LaRh2GeP (space group I4mm) / optB88-vdW / N(E) within ~0.2 eV of E<sub>F</sub>: 0.669 states/eV per atom
Sr<sub>2</sub>H<sub>4</sub>SeS<sub>3</sub> (space group No. 8) / r²SCAN+D3(BJ) / a-axis length: 14.32 Å / cell length b: 4.672 Å / c-axis length: 8.089 Å / ρ<sub>calc</sub>: 2.635 g cm⁻³ / ⟨d<sub>NN</sub>⟩: 1.695 Å / β (conventional cell): 124.4 °
Rb2YScS4 (space group P-3m1) / SCAN+rVV10 / CBM effective mass: 0.74 m_e
yttrium nitride (YN) (space group No. 194), under +3% shear between [1-100] and [11-20] / DD-r²SCANH / calculated direct band gap: 2.233 eV; vs observed: unstrained YN (Fm-3m): smallest direct gap = 1.45 eV (powder, optical absorption edge)
ScRhGa<sub>5</sub> (space group No. 123) / HISS (remark: without LO-TO splitting) / highest optical phonon frequency at Γ: 275 1/cm
Li2O (space group Fm-3m), +3% uniaxial strain along [111] / PET-OMat-S (machine-learned potential) / E(ε) − E(0): 3.096 meV atom⁻¹ / stress along the uniaxial loading direction (positive for tension): 3.847 GPa
pyrite-type silica (space group No. 205) / LAK / V/N: 7.4 Å^3/atom; vs observed: SiO2 (P3121): volume = 12.58 Å³/atom (diffraction)
HfCo<sub>3</sub>B (space group No. 221) / MS2 / ΔH<sub>f</sub>: -0.37 eV per atom
CoBiSe (space group No. 31), with the lattice vectors of CoBiTe / PBEsol / N(E) within ~0.2 eV of E<sub>F</sub>: 0.543 states/eV per atom
Rb<sub>2</sub>NaTa<sub>3</sub>O<sub>9</sub> (space group No. 164) / HSE06 / calculated direct band gap: 3.762 eV
Ti5Ge (space group Cmmm) / r²SCAN / N(E) within ~0.2 eV of E<sub>F</sub>: 0.955 states/eV per atom / direction-averaged Drude plasma frequency: 2.498 eV / (ρλ)_avg over directions: 20.48 10⁻¹⁶ Ω m²
AlB<sub>2</sub>P<sub>2</sub>As (space group No. 119), (001) plane strained biaxially by -1% / WC / calculated direct band gap: 0.665 eV